DFT-LDA run on hexagonal NiTe, biaxially strained by -1.5% in the (0001) plane finished: volume = 17 Å³/atom; vs measured: unstrained NiTe (P63/mmc): volume = 18.45 Å³/atom (diffraction)
r²SCAN run on Ga1 N1 finished: volume = 12 Å³/atom; vs measured: volume = 11.52 Å³/atom (diffraction)
GGA-PBE run on ScInO3 (C2/m) finished: volume = 13 Å³/atom
r²SCAN run on Al1 Co1 N2 Ti4 (P6̄m2), external pressure of 4.5 GPa finished: volume = 12 Å³/atom
GFN1-xTB (tight binding) run on wurtzite SiGe, biaxially strained by +0.8% in the (101̄0) plane finished: volume = 23 Å³/atom
MACE-MPA-0 (machine-learned potential) run on Al1 In1 O5 Zn2 (P6₃/mmc), biaxially strained by -1% in the (0001) plane finished: volume = 12 Å³/atom
rVV10 run on Mo4 Se3 Te5 (Pm) finished: volume = 25 Å³/atom
MACE-MPA-0 (machine-learned potential) run on Cd1 Ga3 In1 Mg1 O8 (R3m) finished: volume = 12 Å³/atom
MEAM (force field) run on Fe5 Mn1 (P2/m), biaxially strained by +1% in the (010) plane finished: volume = 12 Å³/atom
PW91 run on F6 Nb1 Zr1 (Fm3̄m) finished: volume = 18 Å³/atom
PET-OMAD-S (machine-learned potential) run on Pb3 Sn1 Te4 (P4/mmm) finished: volume = 33 Å³/atom
PBE+D3(BJ) run on Pt3 S1 Se7 Zr1 (P3m1) finished: volume = 21 Å³/atom